First-principles data

Calculations on Ti4Ta2Ge5 in Ibam, #72 with r2SCAN yield a volume of 16 Å³ per atom.
With r2SCAN+rVV10, we obtain for Zr3TlS in Cmcm, #63 a volume of 21 Å³ per atom.
Calculations on ordered Ag5Ge0.125Si0.875O4 in Cm, #8 with HSEsol yield a volume of 14 Å³ per atom.
Calculations on CaZnSi2P4 in I-4, #82 with HSE06 yield a volume of 21 Å³ per atom.
With r2SCAN+rVV10, we obtain for BaIn2Sb4 in P21/c, #14 a volume of 37 Å³ per atom.
With r2SCANh, we obtain for CuAlSeS in I212121, #24 a volume of 20 Å³ per atom.
With r2SCAN, we obtain for dolomite calcium magnesium carbonate in R-3, #148 a volume of 11 Å³ per atom. Experimentally, CaMg(CO3)2 (R-3) has a volume of 10.69 Å³/atom (diffraction).
Calculations on MgGa2As2 in R-3m with r2SCAN yield a volume of 21 Å³ per atom.
With r2SCAN, we obtain for SrSiN2 in P21/c a volume of 14 Å³ per atom. In the lab, it shows a volume of 13.81 Å³/atom (diffraction).
Calculations on Li3CuO3 in P42/mnm with r2SCAN yield a volume of 10 Å³ per atom.
With r2SCAN, we obtain for Ca48AlGe7O64 in Fm-3m, #225 a volume of 14 Å³ per atom.
Calculations on φ-AgIn2 with r2SCAN+rVV10 yield a volume of 22 Å³ per atom. Experiment gives it a volume of 22.17 Å³/atom (diffraction).
Calculations on GeAsSe in Pnna, #52 with r2SCAN+D4 yield a volume of 26 Å³ per atom. As measured, GeAsSe (Pnna) has a volume of 24.94 Å³/atom (diffraction).
With r2SCAN, we obtain for Li32Ta31WO64 in Cm a volume of 9 Å³ per atom.
With HSE06, we obtain for Sr3Cu2Sc2O5S2 in I4/mmm, #139 a volume of 15 Å³ per atom. Experimentally, it has a volume of 15.42 Å³/atom (diffraction).
With r2SCAN, we obtain for In2Te in P-3m1, #164 a volume of 31 Å³ per atom.
Calculations on Ru2TaIn in P4/mmm, #123 with r2SCAN yield a volume of 16 Å³ per atom.
With r2SCAN, we obtain for Zr36RhGe17N18 in P-6m2, #187 a volume of 16 Å³ per atom.
Calculations on Cu16ZnGeB14Se32 in I-4, #82 (without spin polarization) with r2SCANh yield a volume of 17 Å³ per atom.
With r2SCAN, we obtain for La3Pt4Zn7 in Immm, #71 a volume of 19 Å³ per atom.
Calculations on GaTaO3 in R-3, #148 with r2SCAN+rVV10 yield a volume of 16 Å³ per atom.
With HSE06+D3, we obtain for BaGa2SiS6 in P1, #1 a volume of 22 Å³ per atom.
With r2SCAN, we obtain for Cu3SbTe4 in I-42m, #121 a volume of 28 Å³ per atom.
Calculations on tantalum(V) nitride (Ta3N5) in Cmcm, #63 with r2SCAN+rVV10 yield a volume of 13 Å³ per atom. In the lab, Ta3N5 (Cmcm) shows a volume of 12.73 Å³/atom (diffraction).
With r2SCAN, we obtain for tapiolite-(Mn) (manganese tantalate) a volume of 12 Å³ per atom. As measured, MnTa2O6 (Pbcn) has a volume of 11.71 Å³/atom (diffraction).
With r2SCAN+rVV10, we obtain for CaLa2Te3 in P-3m1, #164 a volume of 33 Å³ per atom.
With r2SCAN, we obtain for Pb3O2I2 in Pnma, #62 a volume of 30 Å³ per atom. In experiments on it, the volume is 28.44 Å³/atom (diffraction).
With HSEsol, we obtain for La15Mo8SbO48 in Cm, #8 a volume of 16 Å³ per atom.
With r2SCAN, we obtain for Sc4CuGa3 in R-3m, #166 a volume of 18 Å³ per atom.
With HSE06, we obtain for Bi4Ta2O11 in P-1 a volume of 15 Å³ per atom.
With r2SCAN+U, we obtain for CaCoGeO4 in Pnma a volume of 13 Å³ per atom.
With r2SCAN, we obtain for half-Heusler DyPdBi a volume of 25 Å³ per atom.